Computed values

r2SCAN run on RhIr3Ti2Ta2 (Fmmm) (remark: without LO-TO splitting) finished: maximum zone-center phonon frequency (no LO-TO splitting) = 268 cm-1
r2SCAN run on Ta2W2S7Se (P3m1) (remark: doubtful: it includes the strain energy of another functional's geometry) finished: heat of formation = -0.98 eV per atom
LDA run on SrCaHf2N4 (P4mm) finished: theoretical electronic band gap = 1.44 eV
PBEsol run on GaLi2BO4 (I-4) finished: heat of formation = -2.24 eV per atom
vdW-DF3-opt2 run on MoTaTi6Ge4 (C2/m) finished: D(E) averaged from about 0.4 eV below to about 0.4 eV above EF = 0.725 states/eV per atom
PBEsol run on C15 NbCo2 (Fd-3m), +1% uniaxial strain along [111] finished: V/N = 12.3 A^3/atom [lab value: unstrained NbCo2 (Fd-3m): volume = 12.95 Å³/atom (diffraction)]
PBEsol run on RhLaH6 (R-3m) finished: V/N = 8.8 A^3/atom
LAK run on CuPdO2 (R-3m) finished: D(E) averaged from about 0.2 eV below to about 0.2 eV above EF = 0.788 states/eV per atom, ⟨vF⟩ = 2.942 10⁵ m/s
HSE06 run on ordered GaP0.2As0.8 (I-4m2) (remark: without LO-TO splitting) finished: maximum zone-center phonon frequency (no LO-TO splitting) = 361 cm-1
PET-MAD-S 1.6 (machine-learned potential) run on SnCdAgCuS4 (I-4) finished: heat of formation = -0.52 eV per atom
HSE06 run on SnVTi2 (P4/mmm) finished: heat of formation = -0.27 eV per atom
r2SCAN run on VY2AsO8 (I-4m2) finished: heat of formation = -3.00 eV per atom